crystal & space group & system & functional & remark & result & experiment \\
\hline
CuLaSrO4 & I4mm, No. 107 & +3% biaxial strain in the (001) plane & RPBE & - & DOS near EF (about ±0.2 eV) 0.231 states/eV per atom & - \\
WC-type MoN & P-6m2 & +3% biaxial strain in the (0001) plane & DFT (PBEsol) & - & strain component in the direction normal to (0001) -1.778 % & - \\
In8Te3Se3S2 & Pm, No. 6 & - & PBE0@PBE & - & theoretical direct band gap 1.566 eV & - \\
Ga3Li & Pm-3m, No. 221 & - & rev-vdW-DF2 & - & Voigt-Reuss-Hill Poisson ratio ν_VRH 0.327; longitudinal wave speed cL in a polycrystal 3.631 km s⁻¹; speed of sound (shear waves, polycrystal) 1.841 km s⁻¹; Debye temperature (elastic) 240.8 K & - \\
TaInYKO6 & P4mm, No. 99 & - & PBE+D3(BJ) & - & volume 13.5 Å³ per atom & - \\
ZrSiCSn & Pmm2, No. 25 & on the lattice of GeSiCSn & DFT (r2SCAN) & - & mean nearest-neighbor separation 2.098 Å; mean distance d_avg of the 2 nearest atoms from the Zr site 2.544 Å & - \\
SnZn2GeO6 & R3, No. 146 & +1.5% biaxial strain in the (0001) plane, other dimensions held & HSE06@PBE & - & theoretical direct band gap 2.638 eV & - \\
BaYCu2O5 & P4/mmm & -0.75% biaxial strain in the (001) plane & DFT (r2SCAN) & - & theoretical energy band gap 0.00 eV & - \\
NaSb & P4/mmm, No. 123 & +2% biaxial strain in the (001) plane & DFT (PBEsol) & - & strain component in the direction normal to (001) -0.719 % & - \\
RbV3F10 & Pmma & - & DFT (r2SCAN) & - & highest spin moment of any atom 1.860 Bohr magnetons & - \\
VO2 & P3121 & - & DFT (PBE) & - & mass per unit volume 2.454 g cm⁻³; mean nearest-neighbor separation 1.778 Å; unit-cell parameter a 5.611 Å; c 6.175 Å; mean distance d_avg of the 4 nearest atoms from the V site 1.779 Å & VO2 (monoclinic, P21/c): density = 4.65 g/cm³ (X-ray density) \\
Sn2HfS5Se & - & 2D sheet, +1.5% biaxial strain in its plane & HSE06@PBE & - & theoretical direct band gap 2.041 eV & - \\
TaZrSi2 & R-3m & - & WC & - & density of states at the Fermi energy 0.623 states/eV per atom; avg. Fermi velocity vF 5.109 10⁵ m/s & - \\
SnSi5C6 & Pm, No. 6 & - & DFT (PBE) & - & electron effective mass m* 0.30 m₀ & - \\
C2Si3 & Cm, No. 8 & - & DFT (PBEsol) & - & unit-cell parameter a 17.10 Å; b lattice parameter 3.142 Å; c 4.604 Å; mass per unit volume 3.017 g cm⁻³; mean nearest-neighbor separation 1.835 Å; ∠(a, c) of the conventional cell 105.5 ° & - \\
HfGeSi2O8 & P3m1 & - & DFT (PBE) & - & direction-averaged hole mass mh (harmonic mean) 1.742 m₀ & - \\
GeSi3 & P-4m2, No. 115 & +3.6% biaxial strain in the (100) plane & PET-OMAD-S (machine-learned potential) & - & softest optical mode frequency at q = 0 (negative if unstable) 124.7 cm^-1 & - \\
Cu2Al3 & P-3m1 & +0.8% biaxial strain in the (0001) plane & PET-OMat-S (machine-learned potential) & - & volume 15.1 Å³ per atom & - \\
cubic SrF2 & - & - & DFT (r2SCAN) & - & volume 16.2 Å³ per atom & volume = 16.26 Å³/atom (diffraction) \\
Sn5Si3 & P3m1 & at 2 GPa & PET-OMat-S (machine-learned potential) & - & volume 28.8 Å³ per atom & - \\
TiPt6Si2 & P-6, No. 174 & -1% biaxial strain in the (0001) plane & DFT (r2SCAN) & - & strain component in the direction normal to (0001) 1.646 % & - \\
rock-salt ScC & - & - & DFT (PBE) & - & second-order elastic constant C44 56.68 GPa; Voigt-Reuss-Hill Poisson ratio ν_VRH 0.293; longitudinal wave speed cL in a polycrystal 8.292 km s⁻¹; speed of sound (shear waves, polycrystal) 4.485 km s⁻¹; Debye temperature (elastic) 637.0 K & - \\
InCu2ScO4 & P-3m1, No. 164 & - & GLLB-SC & - & direction-averaged hole mass mh (harmonic mean) 2.873 m₀ & - \\
GaIn2Sb3 & Imm2, No. 44 & +3.6% uniaxial strain along [100] & DFT (r2SCAN) & - & volume 33.6 Å³ per atom & - \\
Al2B2N3P & R3m, No. 160 & - & PBE+D3(BJ) & - & unit-cell parameter a 2.727 Å; c 35.93 Å; mass per unit volume 3.200 g cm⁻³; mean nearest-neighbor separation 1.721 Å & - \\
Cu4PtY & F-43m, No. 216 & - & DFT (PBEsol) & - & ΔHf -0.42 eV atom⁻¹ & - \\
HfSnS4 & P-3m1 & - & hybrid DFT (HSE06) & - & theoretical direct band gap 2.461 eV & - \\
Pb2Mg2Ba & P4/nmm, No. 129 & +0.75% biaxial strain in the (001) plane & DFT (PBE) & doubtful & DOS near EF (about ±0.2 eV) 0.259 states/eV per atom & - \\
FeCo & Pmm2, No. 25 & - & DFT (PBEsol) & - & DOS near EF (about ±0.2 eV) 0.880 states/eV per atom; spin polarization near EF -63.97 %; highest spin moment of any atom 2.655 Bohr magnetons & Fe0.5Co0.5 (alloy): ordered moment = 2.9 μB (for Fe, neutron diffraction) \\
GaSe & - & 2D sheet & DFT (PBE) & - & unit-cell parameter a 3.820 Å; mean nearest-neighbor separation 2.489 Å; vertical distance between the top and bottom atoms 4.837 Å & - \\
BiAgO2 & P4mm, No. 99 & - & SCAN & doubtful: the gap is so narrow that the bands may be crossed or inverted & theoretical direct band gap 0.695 eV & - \\
CPH6F & - & 2D sheet & PBE+D3 & doubtful & electron effective mass m* 0.95 m₀ & - \\